Computed values

Formula; Space group; Case; measured; Method; Remark; Result
SiO2; -; (001) film, about 9 Å thick, with Se for the outermost O; -; DFT (PBEsol); -; E_vac − E_VBM 6.33 eV
chalcopyrite silver indium sulfide; I-42d, #122; (110)-oriented surface, film thickness 4.1 Å; -; HSE06@PBE; -; conduction band minimum below the vacuum level 3.78 eV
monoclinic PbSnSi4C5Ge; Cm, #8; -; -; PET-OMat-S (machine-learned potential); -; K0 137 GPa
triclinic ordered Al0.75In0.25P0.5As0.5; P1, #1; -; -; PET-OMAD-S+D3(BJ) (machine-learned potential); -; heat of formation -0.35 eV per atom
titanium dioxide; -; thin (110)-oriented layer, about 8 Å thick, with selenium in place of the outermost oxygen; -; RPBE; doubtful; electron work function 4.36 eV
CaMgCo4S8; F-43m; -; -; DFT (PBEsol); -; "volumetric mass density 3.897 g/cm3; nearest-neighbor distance averaged over all atoms 2.288 Å; a 9.825 Å; avg. distance from Mg to its 4 NNs 2.447 Å; avg. distance from Ca to its 4 NNs 2.542 Å"
monoclinic Zr5CN4; C2/m, #12; (100)-oriented surface, film thickness 4.7 Å; -; DFT (r2SCAN); -; near-Fermi-level density of states (DOS, window half-width ≈ 0.2 eV) 0.445 states/eV per atom
ordered AlTe0.5Se0.5; -; mercury on the aluminum site (next to 1 Al and 3 Te) in a sheet, 1/18 substitution; -; PET-OMat-S (machine-learned potential); -; substitution energy 0.73 eV
CoAu; P4/mmm; -; -; DFT (PBE); -; mean atomic volume 14.6 Å³/atom
corundum-type Ti2O3; R-3c; -; volume = 10.44 Å³/atom (diffraction); SevenNet-0 (machine-learned potential); -; mean atomic volume 10.6 Å³/atom
rhombohedral ordered AlP0.5As0.5; R3m, #160; -; -; PET-OMat-S (machine-learned potential); -; "single-crystal elastic constant C44 37.72 GPa; polycrystalline Poisson's ratio ν (Hill average) 0.257; Vickers hardness HV from an empirical formula 6.440 GPa; longitudinal sound velocity vl (polycrystalline) 6.603 km s⁻¹; aggregate shear-wave velocity VS 3.774 km s⁻¹; elastic-constant Debye temperature TD 444.5 K"
trigonal ordered Hf0.25Zr0.75S2; P-3m1, #164; two-dimensional crystal, 2L; -; optB88-vdW; -; conduction band minimum below the vacuum level 5.44 eV
hexagonal TiZr5O6; P-6, #174; -; -; DFT (PBEsol); doubtful: it includes the strain energy of another functional's geometry; heat of formation -2.91 eV per atom
tetragonal Nb2TiCN2; I4mm, #107; neutral nitrogen vacancy (next to 2 Nb and 4 Ti), pure-element reservoirs, 30-atom supercell; -; PET-MAD-S 1.6 (machine-learned potential); -; formation enthalpy 2.46 eV
monoclinic NbTa5C6; C2/m, #12; (100)-oriented surface, film thickness 9.4 Å; -; DFT (PBEsol); -; electron work function 4.10 eV
Al4AsP3; P-43m; -; -; DFT (PBEsol); -; heat of formation -0.54 eV per atom
orthorhombic Al6TaTi; Cmmm, #65; neutral tantalum vacancy, 32-site supercell; -; rSCAN; -; near-Fermi-level density of states (DOS, window half-width ≈ 0.4 eV) 0.308 states/eV per atom
monoclinic ordered MgSn0.5Ge0.5N2; Pc, #7; -; -; DFT (r2SCAN); -; "mean clamped-ion dielectric constant 5.068; static refractive index n(0) averaged over directions 2.251"
monoclinic Si2GeN4; P21/m, #11; (010)-oriented surface, film thickness 5.9 Å; -; HSE06@PBE; -; theoretical Eg^dir 2.985 eV
monoclinic ordered Si0.5Ge0.5; P21, #4; neutral interstitial hydrogen, 32-site supercell; -; DFT (r2SCAN); -; maximum host-atom displacement Δr_max 0.479 Å
GaSBr; -; arsenic on the sulfur site in a sheet, x_As = 12.5%; -; TPSS; -; electron work function 5.93 eV
monoclinic indium disilicate; C2/m, #12; (110)-oriented surface, film thickness 10.3 Å; -; PBE+D3(BJ); -; theoretical Eg^dir 2.244 eV
cubic Rh2CdO4; Fd-3m, #227; -; -; DFT (LDA); -; theoretical electronic band gap 0.64 eV
orthorhombic titanium monosilicide; Cmmm, #65; (010)-oriented surface, film thickness 10.5 Å; -; AM05; -; near-Fermi-level density of states (DOS, window half-width ≈ 0.2 eV) 0.701 states/eV per atom